Calculated properties

Calculations on TaSnSe4 (P2/m) with GGA-PBE yield a theoretical band gap of 0.00 eV.

Experimentally, In0.5Al0.5P (alloy, F-43m) has a smallest direct gap of 2.69 eV (film, 5 K). Calculations on ordered In0.5Al0.5P(010) (Cm) (8.0 Å film) with HSE06@PBE yield a theoretical band gap of 2.53 eV.

With HSE06@PBE, we obtain for In5GaP6(10-10) (P31m) (18.7 Å film) a theoretical band gap of 1.60 eV.

With PBE+D3(BJ), we obtain for a slab cut parallel to the (110) plane of TlAs (about 9 Å thick) a theoretical band gap of 0.28 eV.

Calculations on InGaBN3 (P6_3/m) with HSE06@PBE yield a theoretical band gap of 2.55 eV.

Calculations on AuCu2Sn (Ama2) with GGA-PBE yield a theoretical band gap of 0.00 eV.

Calculations on BeAlCo2 (Fm-3m) with PBE+rVV10L yield a theoretical band gap of 0.00 eV.

With HSEsol, we obtain for Al2CO (R3m) a theoretical band gap of 0.24 eV.

Calculations on the (010) surface of HfZrO4 (Pc) (10.1 Å film) with HSE06@PBE yield a theoretical band gap of 5.23 eV.

With GGA-PBE, we obtain for Y2TaNbO8 (P-1) a theoretical band gap of 2.39 eV.

Experiment gives GeS2 (amorphous, glass) an optical gap of 3.2 eV (approximate). With HSE, we obtain for tetragonal GeS2 (I-42d) a theoretical band gap of 3.48 eV.

With GGA-PBEsol, we obtain for Mg4Sb2O(001) (I4/mmm) (14.4 Å film) a theoretical band gap of 0.00 eV.

Calculations on a (111) film of Be2B (about 11 Å thick, with Sc for the outermost Be) with GGA-PBEsol yield a theoretical band gap of 0.00 eV.

Calculations on Ag4Sb4Se7S (R3m) with r²SCAN+D3(BJ) yield a theoretical band gap of 0.00 eV.

Calculations on Hf3Ru3BiAsP (P-6) with GGA-PBE yield a theoretical band gap of 0.00 eV.

With PBE+D3, we obtain for ordered Sn0.5Ge0.5O2(010) (Cmmm) (10.0 Å film) a theoretical band gap of 0.65 eV.

Calculations on AuCuSnBi (P3m1) with DFT-LDA yield a theoretical band gap of 0.00 eV.

Calculations on ordered In0.25Ga0.75Se (Cm) with HSE06@PBE yield a theoretical band gap of 1.22 eV.

With HSE06@PBE, we obtain for SnSi2(010) (Imm2) (6.2 Å film, hydrogen-capped) a theoretical band gap of 1.71 eV.

With GGA-PBE, we obtain for Hf2TiN3(10-10) (P-3m1) (5.4 Å film) a theoretical band gap of 0.00 eV.

Experimentally, InAs0.6Sb0.4 (random alloy without CuPt ordering, F-43m) has a band gap of 0.12 eV (film, 13 K, photoluminescence). With DFT-LDA, we obtain for ordered InAs0.6Sb0.4(100) (I-4m2) (6.7 Å film) a theoretical band gap of 0.16 eV.

As measured, bulk NiAl (CsCl structure, Pm-3m) has a band gap of 0 eV (metallic, no gap). Calculations on NiAl(110) (P2_13) (9.8 Å film) with GGA-PBE yield a theoretical band gap of 0.00 eV.

Experimentally, bulk SnO2 (P42/mnm) has a band gap of 3.6 eV (bulk). With HSEsol, we obtain for rutile SnO2(100) (7.1 Å film) a theoretical band gap of 2.97 eV.

Calculations on ordered NiGe0.5Si0.5(100) (Pmn2_1) (5.1 Å film) with GGA-PBE yield a theoretical band gap of 0.00 eV.

Experiment gives Y2O3 (Ia-3) a band gap of 5.6 eV (approximate value). With HSE06@PBE, we obtain for Y2O3 (P-42_1c) a theoretical band gap of 4.98 eV.

As measured, bulk Sc2O3 (Ia-3) has a band gap of 6.3 eV. With GGA-PBEsol, we obtain for A-type Sc2O3(0001) (11.1 Å film) a theoretical band gap of 3.88 eV.

Calculations on BaZnAsF (P4/nmm) with PBE+D3(BJ) yield a theoretical band gap of 0.26 eV.

Calculations on MgZnSi2N4 (P2/m) with PBE0 yield a theoretical band gap of 4.41 eV.

With GGA-PBE, we obtain for B1 TaC(001) (8.9 Å film) a theoretical band gap of 0.00 eV.

With SCAN, we obtain for an ultrathin sheet of ordered GaSe0.5S0.5 (P3m1) (2 layers) a theoretical band gap of 2.03 eV.

Calculations on Rb2PtC2 (P-3m1) with HSE06@PBE yield a theoretical band gap of 1.88 eV.

Calculations on CoCu(11-20) (P-6m2) (4.9 Å film) with r²SCAN yield a theoretical band gap of 0.00 eV.